Computed values

compound & symmetry & case & theory & remark & theoretical lowest direct band-gap energy E_dir [eV] & experimental value \\
\hline
monoclinic Sn2Ge3SiN8 & C2/m & +1.6% axial strain in the [100] direction & GGA-PBE & - & 0.594 & - \\
demicheleite-(Cl) (BiSCl) & Pnma & +3% axial strain in the [001] direction & optB88-vdW & - & 1.879 & unstrained BiSCl (Pnma): band gap = 1.9 eV (powder) \\
Mo2SeTe3 & P3m1 & -1.6% uniaxial strain along [0001] & PBE0 & doubtful: the step to a band edge, which was taken from another method's bands, may not hold here & 1.914 & - \\
monoclinic ordered Ge1.5Si1.5N4 & Pm & +2% (010) biaxial strain & r²SCAN & - & 3.446 & - \\
trigonal ordered Si0.5Ge0.5 & P3m1 & - & GW (G₀W₀@PBE) & doubtful: the step to a band edge, which was taken from another method's bands, may not hold here & 0.757 & - \\
CdMg3S4 & P3m1 & - & GLLB-SC & - & 4.095 & - \\
B6N5P & R32 & - & HSE06@PBE & - & 2.819 & - \\
chalcopyrite CuGaSe2 & - & +1% axial strain in the [001] direction & GGA-PBEsol & doubtful: the gap is so narrow that the bands may be crossed or inverted & 0.123 & unstrained CuGaSe2 (chalcopyrite, I-42d): band gap = 1.67 eV (direct) \\